compound & symmetry & case & method & remark & result & experiment \\
\hline
ordered Sn₀.₅Si₀.₅O₂ & Cmmm & at 8 GPa & HSE & - & computed bandgap energy 4.08 eV & - \\
HfMoSe₂Te₂ & P2/m & - & rVV10 & - & Mo-site bond length averaged over the 6 nearest neighbours 2.751 Å & - \\
Co₂HfPt₂ & I4/mmm & - & MACE-MPA-0 (machine-learned potential) & - & bulk modulus B_0 199 GPa & - \\
wurtzite magnesium telluride & P6₃mc & -3.6% biaxial strain in the (0001) plane, other dimensions held & GGA-PBEsol & - & E_strained − E_unstrained 24.21 meV/atom; mean in-plane stress (negative in compression) -3.440 GPa & - \\
Sn2GeSi & I212121 & - & revPBE & - & heat of formation 0.10 eV atom⁻¹ & - \\
cubic germanium monotelluride & - & - & GGA-PBEsol & - & computed E_g^dir 0.318 eV & - \\
CsCl-type CoFe & - & +1.6% uniaxial strain along [001] & GGA-PBE & - & density of electronic states g(E) within roughly 0.2 eV on either side of the Fermi level 0.680 states/eV per atom; Fermi-surface average of v_F 3.986 10⁵ m/s; spin polarisation of the electronic states near the Fermi level -53.88 %; largest local magnetic moment (spin contribution) 2.804 μ_B; E_strained − E_unstrained 1.626 meV/atom; axial stress under uniaxial loading (tensile positive) 2.782 GPa & unstrained CoFe (Pm-3m): ordered moment 2.9 μB (for Fe, ordered alloy, neutron diffraction and magnetometer) \\
Mo₄SSe₆Te & Pm & - & DFT-LDA & - & volume 19.8 Å^3/atom & - \\
ordered WS₀.₂₅Se₁.₇₅ & P3m1 & - & PBE+D3(BJ) & - & a 3.264 Å; length of lattice vector c 25.42 Å; density 9.348 g/cm^3; average nearest-neighbor distance ⟨d_NN⟩ 2.515 Å; shortest Se–neighbor distance in the first coordination shell 2.533 Å; longest Se–X distance (X = first-shell neighbor) 2.540 Å & - \\
27R-silicon carbide & - & +0.5% biaxial strain in the (0001) plane & Vashishta (force field) & - & E_strained − E_unstrained 0.729 meV/atom; mean in-plane stress (negative in compression) 2.233 GPa & - \\
Ga₅AlN₆ & P3m1 & - & r²SCAN & - & volume 11.2 Å^3/atom & - \\
B1 strontium sulphide & - & - & GGA-PBE & - & density 3.567 g/cm^3; average nearest-neighbor distance ⟨d_NN⟩ 3.031 Å; a 6.063 Å; Sr-site bond length averaged over the 6 nearest neighbours 3.031 Å & density 3.7 g/cm³ (cubic, 288 K), a = 6.02 Å (298 K) \\
SnReSe4 & P2/m & - & GGA-PBE & doubtful: the run may have ended in a false, metastable or unconverged electronic or spin state & density of electronic states g(E) within roughly 0.2 eV on either side of the Fermi level 0.565 states/eV per atom; spin polarisation of the electronic states near the Fermi level 24.84 %; largest local magnetic moment (spin contribution) 1.058 μ_B & - \\
WS₃ (tungsten trisulphide) & Pm-3m & - & optB88-vdW & doubtful: it includes the strain energy of another functional's geometry & ΔE relative to P6/mmm 35.12 meV/atom & - \\
ordered Mg₀.₅Zn₀.₅O & P3m1 & +1% biaxial strain in the (0001) plane & PET-MAD-S 1.6 (machine-learned potential) & - & E_strained − E_unstrained 1.411 meV/atom; mean in-plane stress (negative in compression) 1.875 GPa & - \\
Pd₃ZnO₄ & Pm-3n & - & GGA-PBE & - & bulk modulus B_0 173 GPa & - \\
In₂GaAlAs₄ & Pm & -3% biaxial strain in the (100) plane & SevenNet-l3i5 (machine-learned potential) & - & E_strained − E_unstrained 16.01 meV/atom; mean in-plane stress (negative in compression) -3.306 GPa & - \\
Ti₃Ta₃Al₂C₄ & P-3m1 & +1.6% biaxial strain in the (11-20) plane, other dimensions held & optB88-vdW & - & density of electronic states g(E) within roughly 0.4 eV on either side of the Fermi level 0.308 states/eV per atom & - \\
Cs₃Na₃O₂Br₂ & Fmmm & - & GGA-PBE & - & heat of formation -1.32 eV atom⁻¹ & - \\
Ag₂Nb₂O₃Se₃ & R3 & - & GGA-PBE & - & density of electronic states g(E) within roughly 0.2 eV on either side of the Fermi level 0.520 states/eV per atom & - \\
CdZnSSe & P3m1 & - & PBE+D4 & - & volume 24.2 Å^3/atom & - \\
hcp Mg & P63/mmc & - & GGA-PBE & - & volume 22.8 Å^3/atom & volume 23.79 Å³/atom (diffraction) \\
Cs₃As (caesium arsenide) & Fm-3m & - & GGA-PBE & - & volume 45.6 Å^3/atom & Cs3As (P63cm): volume 46.77 Å³/atom (293 K, diffraction) \\
2D layered cesium antimony iodide & - & - & HSE06@PBE & - & computed bandgap energy 2.03 eV & band gap 2.05 eV (layered perovskite) \\
hexagonal delafossite copper scandium oxide & - & -1% biaxial strain in the (0001) plane & PET-OMat-S (machine-learned potential) & - & E_strained − E_unstrained 1.848 meV/atom; mean in-plane stress (negative in compression) -2.287 GPa & - \\
WGeSi & I4mm & - & GGA-PBE & - & Debye temperature from elastic wave velocities 501.2 K & - \\
BaSrMn₂O₆ & P-6m2 & - & GGA-PBEsol & - & a 5.550 Å; length of lattice vector c 4.834 Å; density 5.548 g/cm^3; average nearest-neighbor distance ⟨d_NN⟩ 2.074 Å & - \\
Pb₄SSe₂Te & Pmm2 & - & GGA-PBE & doubtful: it includes the strain energy of another functional's geometry & heat of formation -0.48 eV atom⁻¹ & - \\
spinel cadmium thioaluminate & - & - & GGA-PBEsol & - & heat of formation -1.00 eV atom⁻¹ & - \\
wurtzite SiGe & P63mc & - & GGA-PBE & doubtful: it includes the strain energy of another functional's geometry & ΔE relative to I-4m2 19.34 meV/atom & - \\
FeSi (iron monosilicide) & C2/m & - & revPBE & - & computed bandgap energy 0.00 eV & FeSi (P213): band gap 0.06 eV (electrical transport) \\
ordered InSe₀.₇₅S₀.₂₅ & P3m1 & - & PBE+D3(BJ) & - & computed bandgap energy 0.37 eV & - \\